Simulation summary

r2SCAN gives CuSe₃TiTl (P2₁/m) (remark: doubtful) a hole effective mass (harmonic mean over directions) of 0.777 m₀.

PBEsol+SOC gives CeIrAl4Si2 (P4/mmm) (remark: doubtful: the average over energy may be far from the value at the Fermi level itself, and can even change the other way) an electronic density of states near the Fermi level (within about 0.2 eV) of 1.012 states/eV per atom.

MACE-MPA-0 (machine-learned potential) predicts that S₅SeSn₈Te₂ (P2/m) has a shear modulus (VRH average) of 18.77 GPa, a Young's modulus (Voigt–Reuss–Hill average) of 48.78 GPa, a Poisson's ratio from the Hill-averaged bulk and shear moduli of 0.300, a vL (polycrystal) of 3.461 km s⁻¹, a speed of sound (shear waves, polycrystal) of 1.851 km s⁻¹ and a Debye temperature (elastic) of 204.2 K.

rVV10 gives C₁₄H₁₂N₂O₄ (P1̄) (biaxially strained by +0.8% in the (001) plane) (remark: doubtful) an electron effective mass of 3.11 m₀.

rev-vdW-DF2 predicts that Se₂Ti (P6₃mc) (biaxially strained by -3% in the (0001) plane) has an average volume per atom of 21.1 Å^3/atom. Experimentally, unstrained Se2Ti (P-3m1) has a volume of 21.60 Å³/atom (diffraction).

LDA gives an atomically thin sheet of SSeTi (uniaxial strain εyy = +4%, y in-plane and ⊥ shortest lattice vector) (remark: without LO-TO splitting) a highest-frequency Γ mode without LO–TO splitting of 363 cm^-1.

GW (G0W0@r2SCAN) gives ordered Si₀.₅Sn₀.₅ (P3̄m1) (-2% [112̄0] uniaxial strain) (remark: doubtful) a calculated E_gap of 0.59 eV.

HSE06 predicts that C₂SeTeTi₄ (P6̄m2) has an average volume per atom of 13.9 Å^3/atom.

HSE06+D3 gives C₇H₄Cl₂O (P2₁) a calculated E_gap of 3.81 eV.

MACE-MPA-0 (machine-learned potential) gives body-centered cubic Sn (at a pressure of 3 GPa) an average volume per atom of 25.9 Å^3/atom. When Sn (I41/amd) at ambient pressure is measured, the volume is 27.06 Å³/atom (298 K, diffraction).

SCAN+rVV10 gives Mn₂Pb (P6̄2m) a net magnetization of 2.48 μB/atom.

r2SCAN predicts that Al₅Cu₄Rh (C2/m) has a bulk modulus B of 137 GPa.